First-principles data

formula, space group, case, measured, method, remark, result
B₂NP, #160, -, -, PBEsol, -, formation enthalpy -0.35 eV per atom
SnZrBi2Br2, -, sheet, -, PBE, doubtful, electronic DOS in a window of about ±0.2 eV centered on the Fermi energy 0.465 states/eV per atom
Ga₇P₄As₂Sb, #160, -, -, PET-OMAD-S+D3(BJ) (machine-learned potential), -, atomic volume 21.3 Å³ per atom
VPtSSe₃, #156, +1.6% biaxial strain in the (0001) plane, -, PBE+D3(BJ), -, electronic DOS in a window of about ±0.2 eV centered on the Fermi energy 0.412 states/eV per atom; electron spin polarization in an energy window around E_F 77.45 %; largest atomic spin magnetic moment 1.329 μ_B; strain energy E_s 4.330 meV per atom; mean in-plane normal stress in the tension-positive convention 2.343 GPa
MnCo₃PbGe₃, #146, -, -, optB88-vdW, -, electronic DOS in a window of about ±0.2 eV centered on the Fermi energy 0.695 states/eV per atom; electron spin polarization in an energy window around E_F -54.54 %; largest atomic spin magnetic moment 2.093 μ_B
Al₂SbBi, #99, -, -, PBE+D3(BJ), -, formation enthalpy 0.09 eV per atom
KRbSn₂O₃, #166, -, -, MACE-MPA-0 (machine-learned potential), -, formation enthalpy -1.56 eV per atom
Cs₂SnBrI₅, #107, +1.2% biaxial strain in the (001) plane, -, PBE+D3, -, atomic volume 45.9 Å³ per atom
In₂AsP, #115, "+2% uniaxial strain along [001], other dimensions held", -, PET-OMAD-S (machine-learned potential), -, minimum optical phonon frequency ω_min at the Γ point (imaginary modes negative) 60.30 cm^-1
C14 TiFe₂, -, -3% biaxial strain in the (0001) plane, -, SevenNet-l3i5 (machine-learned potential), -, strain energy E_s 5.836 meV per atom; mean in-plane normal stress in the tension-positive convention -4.139 GPa
WCo2Si, Fm-3m, -, -, PBEsol, -, mass per unit volume 11.54 g/cm3; mean nearest-neighbour distance 2.489 Å; unit-cell edge length a 5.747 Å; average distance from the W site to its 8 nearest neighbors 2.489 Å
HfZrGeSiSe8, I-4, -, -, MACE-MPA-0 (machine-learned potential), -, minimum optical phonon frequency ω_min at the Γ point (imaginary modes negative) 47.55 cm^-1
monoclinic zirconium(IV) molybdate, #15, "+3% biaxial strain in the (010) plane, other dimensions held", -, PBE, -, mean nearest-neighbour distance 1.846 Å; shortest bond length from O to its first coordination sphere 1.682 Å; longest O bond length in the first coordination shell 2.501 Å
P₃Sb, #6, -, -, PET-OMat-S (machine-learned potential), doubtful: it relaxed to a cell whose proportions differ from the given one's by over 8%, B_0 35 GPa
CsGaO2, Fd-3m, at 5 GPa, -, r2SCAN, -, unit-cell edge length a 8.296 Å; mass per unit volume 5.458 g/cm3; mean nearest-neighbour distance 2.207 Å
RuCo₂NiSi₈, #8, at 8 GPa, -, r²SCAN+rVV10, -, electronic DOS in a window of about ±0.4 eV centered on the Fermi energy 0.308 states/eV per atom
SnC, P63mc, started as P63mc (form 2), -, PET-MAD-S 1.6 (machine-learned potential), -, atomic volume 16.1 Å³ per atom
Zr₃Nb₂Cr₃N₈, #6, -, -, PBEsol, -, formation enthalpy -1.18 eV per atom
rhombohedral antimony(III) selenide, -, -, Sb2Se3 (Pnma): volume 27.09 Å³/atom (diffraction), PET-OMat-S+D3(BJ) (machine-learned potential), -, atomic volume 26.5 Å³ per atom
Ba₂ZnMoO₆, #225, -, -, HSE06@PBE, -, calculated minimum direct band gap 4.181 eV
In2GaAlP4, R3m, +2.4% uniaxial strain along [11-20], -, PET-MAD-S 1.6+D3(BJ) (machine-learned potential), -, atomic volume 22.9 Å³ per atom
zinc-blende GaAs, F-43m, -, "band gap 1.42 eV (cubic, direct)", HSE06@PBE, -, calculated minimum direct band gap 1.222 eV
WC-type NbN, P-6m2, -, "NbN (hexagonal epsilon-NbN, P63/mmc): Poisson's ratio 0.272 (ceramic, 300 K, ultrasonic interferometry), longitudinal speed of sound 8.77 km/s (ceramic, 300 K, ultrasonic interferometry), transverse speed of sound 4.91 km/s (ceramic, 300 K, ultrasonic interferometry); NbN (phase not stated): Debye temperature 309 K", PBEsol, -, elastic modulus C33 816.2 GPa; elastic modulus C44 232.9 GPa; Voigt-Reuss-Hill Poisson ratio ν_VRH 0.226; polycrystalline longitudinal sound velocity 8.821 km s⁻¹; polycrystalline shear wave velocity 5.248 km s⁻¹; θ_D from elastic constants 785.1 K
Cd8S4Te3Se, P3m1, -, -, HSE06@PBE, -, calculated VBM–CBM gap 0.85 eV
Sn₂GeC, #115, -1% biaxial strain in the (001) plane, -, r2SCAN, -, atomic volume 21.6 Å³ per atom
dinickel germanide (Ni₂Ge), #194, -, -, LDA, -, electronic DOS in a window of about ±0.2 eV centered on the Fermi energy 0.637 states/eV per atom
In₂PSb, #160, -1.2% uniaxial strain along [1-100], -, PBE, -, electronic DOS in a window of about ±0.2 eV centered on the Fermi energy 0.058 states/eV per atom; strain energy E_s 0.822 meV per atom; uniaxial normal stress (compression negative) -0.709 GPa
Sr₂TiNbO₆, #123, -1.6% biaxial strain in the (110) plane, -, PBEsol, -, perpendicular strain ε_⊥ along the (110) normal 0.930 %
rubidium aluminate (RbAlO₂), #227, -, volume 15.47 Å³/atom (diffraction), PET-MAD-S 1.6 (machine-learned potential), -, atomic volume 16.1 Å³ per atom
RuMnO₄, #65, -, -, RPBE, doubtful, electronic DOS in a window of about ±0.2 eV centered on the Fermi energy 0.478 states/eV per atom; electron spin polarization in an energy window around E_F 28.45 %; largest atomic spin magnetic moment 2.788 μ_B
SrLiSn, #194, -, -, TPSS, -, atomic volume 28.6 Å³ per atom
matlockite-type BaFI, P4/nmm, +0.8% uniaxial strain along [100], -, PBEsol, -, strain energy E_s 0.173 meV per atom; uniaxial normal stress (compression negative) 0.312 GPa